Computed values

- tetragonal TiVZn6 in P4/mmm, no. 123: PBE cell volume per atom 14.5 A^3/atom
- LaY in R3m: PBE cell volume per atom 34.7 A^3/atom
- In in I4/mmm: PET-OMAD-S (machine-learned potential) (remark: doubtful) cell volume per atom 25.6 A^3/atom; vs measured: volume = 26.02 Å³/atom (diffraction)
- monoclinic Mg5HgSTeSe4 in Cm, no. 8: PBEsol cell volume per atom 27.1 A^3/atom